First-principles data

Task: estimate the BLYP result for ordered Ba0.6Sr0.4TiO3 in C2/m (remark: of the electrons alone, at long wavelengths).
Answer: real part of the refractive index 2.55 and birefringence Δn 0.00352
Experimentally, Ba0.6Sr0.4TiO3 (alloy, Pm-3m) has a refractive index of 2.25 (film, at 800 nm, Mn-doped).

Task: estimate the optB86b-vdW result for Tb4GaSbS9 in Aea2.
Answer: mean atomic volume 21.7 Å^3/atom
Experiment gives it a volume of 21.94 Å³/atom (293 K, diffraction).

Q: What does OFR2 give for Heusler Ni2TiGa in Fm-3m?
A: The unit-cell edge length a is 5.816 Å.
Experimentally, Ni2TiGa (Fm-3m) has a = 5.88 Å (diffraction).

Q: What does PBEsol, Reuss's bound, as under hydrostatic pressure give for rhombohedral Bi2Te3 in R-3m?
A: The B0 is 33 GPa.
In experiments on it, the bulk modulus is 28.1 GPa (powder, equation-of-state fit below 3.2 GPa).

Task: estimate the rVV10 result for rock-salt CaO in Fm-3m (remark: without LO-TO splitting).
Answer: highest optical phonon frequency at Γ 276 cm⁻¹
Experimentally, CaO (Fm-3m) has a highest zone-centre phonon of 311 cm⁻¹.

Q: What does r²SCAN0 give for zircon-type LuVO4 in I41/amd (remark: the highest polar mode's)?
A: The frequency of the q = 0 transverse optical mode is 851 cm⁻¹.

Task: estimate the LDA result for HoVO4 in I4_1/amd.
Answer: B0 160 GPa
Measurements on it find a bulk modulus of 143 GPa (powder, high-pressure X-ray diffraction in argon).

Q: What does r²SCANh give for hexagonal Na3Sb in P6_3/mmc?
A: The mean atomic volume is 29.1 Å^3/atom.
Experimentally, Na3Sb (P63/mmc) has a volume of 29.48 Å³/atom (diffraction).

Task: estimate the r²SCAN+D3 result for PbO in P4/nmm.
Answer: enthalpy of formation -1.26 eV per atom
In the lab, it shows a formation enthalpy of -217.3 kJ/mol (litharge, 298 K).

Q: What does vdW-DF3-opt2 give for AsSeI in P21/c (remark: it relaxed far from the starting structure)?
A: The mean atomic volume is 28.6 Å^3/atom.
Experiment gives it a volume of 30.09 Å³/atom (diffraction).

Q: What does revPBE give for CsCl-type TmCd?
A: The enthalpy of formation is -0.30 eV per atom.

Task: estimate the PBEsol result for rutile-type RuO2.
Answer: enthalpy of formation -1.11 eV per atom
Experimentally, RuO2 (P42/mnm) has a formation enthalpy of -72.8 kcal/mol (298 K).

Q: What does r2SCAN give for zinc-blende InP?
A: The orientation-averaged shear modulus G is 34.2 GPa, the Young's modulus (isotropic average) is 87.8 GPa, the ν (polycrystalline) is 0.282, the elastic constant C11 is 97.0 GPa, the elastic constant C12 is 52.4 GPa and the elastic constant C13 is 52.4 GPa.
In the lab, it shows a shear modulus of 33 GPa, a Young's modulus of 89 GPa, a Poisson's ratio of 0.36, a C11 of 102.2 GPa (single crystal, 298 K) and a C12 of 56.1 GPa (zincblende, 300 K).

Task: estimate the r2SCAN result for stolzite (PbWO4).
Answer: enthalpy of formation -2.07 eV per atom
In experiments on it, the formation enthalpy is -1122 kJ/mol, or -1.938 eV/atom (298 K).

Q: What does B3LYP give for ZnAl2O4 spinel in Fd-3m?
A: The enthalpy of formation is -2.95 eV per atom.
Experiment gives it a formation enthalpy of -493.6 kcal/mol (gahnite, 298 K).

Q: What does AM05 give for EuSe2 in I4/mcm (remark: in its own antiferromagnetic order)?
A: The net magnetization is 0.00 μ_B/atom.
In experiments on EuSe2 (I4/mcm), the saturation moment per atom is 2.333 μB (tetragonal, single crystal, in a saturating field, 2 K, isothermal magnetisation).

Q: What does optB88-vdW give for AuBe5-type ZrNi5 in F-43m?
A: The site-resolved spin magnetic moment of Zr is 0.00 Bohr magnetons and the site-resolved spin magnetic moment of Ni is 0.00 Bohr magnetons.

Q: What does HSEsol give for ScCl3 in R-3?
A: The calculated lowest direct bandgap is 5.46 eV.

Task: estimate the r2SCAN result for GdAlO3 perovskite in Pnma.
Answer: calculated lowest direct bandgap 4.67 eV
Experiment gives it an optical gap of 7.08 eV (host exciton energy).

Q: What does rVV10 give for α-Hf?
A: The orientation-averaged shear modulus G is 56.3 GPa, the Young's modulus (isotropic average) is 145 GPa, the ν (polycrystalline) is 0.284, the elastic constant C11 is 186 GPa, the elastic constant C12 is 74.6 GPa and the elastic constant C13 is 70.9 GPa.
Experimentally, it has a shear modulus of 55.8 GPa (polycrystal, 293 K), a Young's modulus of 137.9 GPa (typical value, varies with source and treatment), a Poisson's ratio of 0.289 (hcp), a C11 of 181 GPa (experimental value quoted from Landolt-Börnstein), a C12 of 77.2 GPa (α, hcp, single crystal, 298 K, adiabatic) and a C13 of 66.1 GPa (hcp, single crystal, 298 K, contains 4.1 mass% Zr).

Q: What does r²SCANh give for NdB6 in Pm-3m?
A: The enthalpy of formation is -0.55 eV per atom.
Experiment gives NdB6 (Pm-3m) a formation enthalpy of -327 kJ/mol, or -0.484 eV per atom (at 298 K).

Task: estimate the BEEF-vdW result for wolframite InTaO4.
Answer: B0 163 GPa
As measured, it has a bulk modulus of 179 GPa (powder, X-ray diffraction under pressure).

Task: estimate the HSEsol result for beta-Cs2SO4.
Answer: calculated lowest direct bandgap 7.09 eV

Q: What does LAK give for L12 TmPt3 (remark: 4f moments left out)?
A: The net magnetization is 0.00 μ_B/atom.